Calculated properties

Compound, Space group, Case, Method, Remark, Result, observed
RbAu3Se2, P-3m1, +2.4% biaxial strain in the (0001) plane, revPBE, -, electron effective mass 0.34 electron masses, -
GeSc₂Te₄, -, freestanding sheet, DFT-LDA, -, electron effective mass 1.33 electron masses, -
B2 SiCo, -, -, GGA-PBEsol, -, magnetic moment 0.2 μB per atom, -
B₄N₃P, "R3̄m, rhombohedral", sheared by +3% between the [11̄00] and [112̄0] axes, r2SCAN+D3(BJ), doubtful, hole mass (harmonic mean over directions) 1.031 m_e, -
wurtzite BAs, P63mc, -, r2SCAN meta-GGA, -, density 5.197 g/cm³; mean distance to the nearest neighbour 2.067 Å; lattice constant a 3.367 Å; lattice constant c 5.579 Å; mean distance from the As site to its 4 nearest neighbours 2.072 Å, "BAs (zincblende, F-43m): density 5.22 g/cm³ (300 K)"
PbO, "Pmn2₁, orthorhombic", biaxially strained by +0.8% in the (010) plane, PBE0@PBE, "doubtful: the step to a band edge, which was taken from another method's bands, may not hold here", theoretical band gap 3.3 eV, "unstrained PbO (α-PbO litharge, tetragonal, P4/nmm): band gap 1.92 eV"
Cd₃SSe₂, "Cm, monoclinic", -, GGA-PBEsol, -, hole mass (harmonic mean over directions) 0.230 m_e, -
NbMoCo6, P-6m2, -, DFT-LDA, doubtful, volume 11 Å³ per atom, -
BaSrSbCl, P4/mmm, on the lattice of BaSrAsCl, r2SCAN meta-GGA, -, density of states within about 0.2 eV of the Fermi level 0.068 states/eV per atom; shear modulus (Hill average) 22.46 GPa; Young's modulus (Hill average) 58.45 GPa; elastic constant C11 76.73 GPa; elastic constant C12 50.85 GPa; elastic constant C13 10.51 GPa, -
CaTiCo₁₀, "P6/mmm, hexagonal", biaxially strained by -1.5% in the (0001) plane, PET-OMat-S (machine-learned potential), -, "energy relative to the unstrained cell 4.631 meV/atom; mean in-plane stress, positive in tension -3.892 GPa", -
TaNb₂WC₂, "P3m1, trigonal", ordered P3m1 structure with 20% unlike-atom pairs, GGA-PBE, -, density of states within about 0.4 eV of the Fermi level 0.388 states/eV per atom; energy relative to the P3m1 order with 40% unlike pairs -0.309 meV/atom, -
FeCoPtNi, "Pmmm, orthorhombic", -, DFT-LDA, doubtful: it includes the strain energy of another functional's geometry, formation energy -0.1 eV per atom, -
TmFe₂In, "Fm3̄m, cubic", -, PET-OMat-S (machine-learned potential), -, formation energy 0.1 eV per atom, -
Ba₂TiPbO₆, "Amm2, orthorhombic", biaxially strained by +2.4% in the (100) plane, GGA-PBEsol, -, volume 15 Å³ per atom, -
cubic spinel CuRh₂O₄, -, -, DFT-LDA, -, largest spin moment on one atom 0.064 μB, "CuRh2O4 (I41/amd): ordered moment 0.56 μB (for Cu, reduced by quantum fluctuations, at 4 K, by neutron diffraction, on a powder)"
In₂GaAl₂Sb₅, "R3m, rhombohedral", -, GGA-PBE, -, volume 33 Å³ per atom, -